vdW-DF-cx gives Ti4AuAsO2 [No. 187] an average DOS within approximately ±0.2 eV of the Fermi level of 0.469 states/eV per atom.
SevenNet-0 (machine-learned potential) gives Fe2Sb3 [No. 167] (remark: doubtful: it relaxed to a cell whose proportions differ from the given one's by over 8%) a GH of 28.50 GPa, an isotropic Young's modulus in the Voigt–Reuss–Hill (VRH) scheme of 78.27 GPa, a stiffness matrix element C11 of 132.6 GPa, a stiffness matrix element C12 of 76.17 GPa, a stiffness matrix element C13 of 96.02 GPa and a stiffness matrix element C33 of 125.4 GPa.
DFT (r2SCAN) gives TaCoIr [No. 65] a ρ of 17.18 g/cm^3 and a mean nearest-neighbor separation of 2.585 angstrom.
PET-OMAD-S (machine-learned potential) gives CaCu2In2S5 [P1] a lowest zone-centre optic mode frequency (negative when imaginary) of 37.42 cm^-1.
DFT (r2SCAN) gives Li2MgSnTe4 [No. 82] a formation energy per atom of -0.80 eV per atom.
DFT (PBEsol) predicts that hexagonal-diamond germanium [No. 194] has a mean atomic volume of 22.8 Å3/atom. As measured, Ge (Fd-3m) has a volume of 22.64 Å³/atom (298 K, diffraction).
r²SCAN+D3(BJ) predicts that C18H10Cl2O2S2 [No. 2] (under an applied pressure of 1 GPa) (remark: doubtful) has a directionally averaged hole effective mass (harmonic mean) of 4.270 m0.
hybrid DFT (HSE06) gives Hg7Se6Te [No. 160] (under an applied pressure of 1.5 GPa) a computed band gap of 0.00 eV.
MACE-MPA-0 (machine-learned potential) predicts that NaCl-type plutonium arsenide has a GH of 46.15 GPa, an isotropic Young's modulus in the Voigt–Reuss–Hill (VRH) scheme of 114.1 GPa, a stiffness matrix element C11 of 199.3 GPa, a stiffness matrix element C12 of 8.27 GPa, a stiffness matrix element C44 of 27.03 GPa and a ν_VRH of 0.236.
BEEF-vdW predicts that CeIr3 [No. 166] (+0.8% [11-20] uniaxial strain) has an average DOS within approximately ±0.4 eV of the Fermi level of 1.922 states/eV per atom, a strain energy Es of 0.631 meV per atom and a longitudinal stress in uniaxial tension (+) or compression (−) of 1.203 GPa.
rMS-RPBEl predicts that Ge6Si3C [No. 160] (remark: doubtful: it includes the strain energy of another functional's geometry) has a formation energy per atom of 0.27 eV per atom.
PBEsol+SOC gives InBi2 [No. 191] an average DOS within approximately ±0.2 eV of the Fermi level of 0.494 states/eV per atom.